## spinel Ge2SiN4
SCAN results
calculated Eg (direct): 2.175 eV

## ZnEu2H6 in P-3m1, No. 164
WC results
density of electronic states g(E) within roughly 0.2 eV on either side of the Fermi level: 0.092 states/eV per atom
spin polarization near the Fermi level: 82.37 %
largest on-site spin moment: 6.759 μ_B

## Hf2NbTe6 in C2/m
rev-vdW-DF2 results
heat of formation: -0.7 eV atom⁻¹

## CrCu2Cl6 in R3, No. 146, on the lattice of Cu2MoCl6
r²SCAN+D3(BJ) results
density of electronic states g(E) within roughly 0.2 eV on either side of the Fermi level: 0.883 states/eV per atom
largest on-site spin moment: 2.945 μ_B

## PbHgCu2SeTe3 in Cm, No. 8
rev-vdW-DF2 results
remark: doubtful: it includes the strain energy of another functional's geometry
heat of formation: -0.1 eV atom⁻¹

## CdSn2O2I2 in C2/m
vdW-DF3-opt2 results
calculated Eg (direct): 1.770 eV

## Y4Hf3Zr3O18 in Cm, at 5 GPa
r²SCAN results
first-shell O bond distance (max.): 2.371 Å
volume strain εV: -2.684 %

## PbFeGe in P4/mbm, No. 127
PBEsol+DMFT results
maximum PM-phase persistent d-shell moment: 1.692 μ_B
maximum short-time (τ = 0) d-shell moment: 2.283 μ_B
mass enhancement m*/m: 4.194

## anti-K2NiF4-type K4OBr2
PBEsol results
remark: doubtful
harmonic mean of the directional hole effective masses: 1.427 m0

## Cd2UO5 in C2/c, No. 15, +1% biaxial strain in the (001) plane
HSE06 results
calculated bandgap: 3.9 eV

## CsYHgSe3 in Cmcm, -0.75% uniaxial strain along [010]
HSE06 results
volume: 32 Å3/atom
measured: unstrained CsYHgSe3 (Cmcm): volume = 30.65 Å³/atom (153 K, diffraction)

## GaMnNi2 in I4/mmm, No. 139
PBEsol+DMFT results
maximum PM-phase persistent d-shell moment: 3.345 μ_B
maximum short-time (τ = 0) d-shell moment: 3.534 μ_B

## AgLa2LiO2S2 in P-4m2, No. 115
PBEsol results
Debye temperature from elastic constants: 337.2 K

## Mn5Fe2Co7 in P4/mmm
MEAM (force field) results
bulk elastic modulus: 186 GPa

## beta-molybdenum disilicide in P6_222, No. 180, -1.5% uniaxial strain along [11-20]
PBEsol results
remark: doubtful: the gap is so narrow that the bands may be crossed or inverted
calculated Eg (direct): 0.546 eV

## bismuth(III) selenide (Bi2Se3) in P31c, No. 159
PBEsol+D3(BJ) results
CBM effective mass: 0.25 m0
measured: Bi2Se3 (trigonal, R-3m): electron mass = 0.15 m_e (density-of-states)

## ZnCu2Br2I2 in P1, No. 1
GFN1-xTB (tight binding) results
harmonic mean of the directional hole effective masses: 1.301 m0
Voigt–Reuss–Hill shear modulus: 10.65 GPa
VRH Young's modulus: 27.61 GPa
Poisson's ratio νH in the Hill approximation: 0.296
longitudinal sound speed in the polycrystalline material: 2.774 km/s

## Sc2GeO4 in Fd-3m, No. 227, at 12 GPa
HSE06 results
calculated bandgap: 2.8 eV

## InZnY2 in Imm2, No. 44
HSE06 results
remark: doubtful: it includes the strain energy of another functional's geometry
total energy with respect to the P4/mmm structure: 106.9 meV/atom

## Li8Pt in I4/mmm, No. 139, -3.6% biaxial strain in the (001) plane
PET-OMAD-S (machine-learned potential) results
elastic strain energy: 5.266 meV/atom
average in-plane stress (tensile positive): -1.400 GPa

## AuNaKFrTe2 in P3m1, No. 156, on the lattice of FrKAgAuTe2
HSE06 results
calculated Eg (direct): 0.226 eV

## Al3Se3S in R-3m
SevenNet-0 (machine-learned potential) results
remark: without LO-TO splitting
highest phonon wavenumber at q = 0 (without LO–TO splitting): 356 1/cm

## Cu6AgNi in Pmm2, No. 25
PET-OMat-S (machine-learned potential) results
heat of formation: 0.1 eV atom⁻¹

## BaAg2Ge2 in I4/mmm, +2.4% uniaxial strain along [100]
PBEsol results
volume: 22 Å3/atom
measured: unstrained BaAg2Ge2 (I4/mmm): volume = 22.42 Å³/atom (diffraction)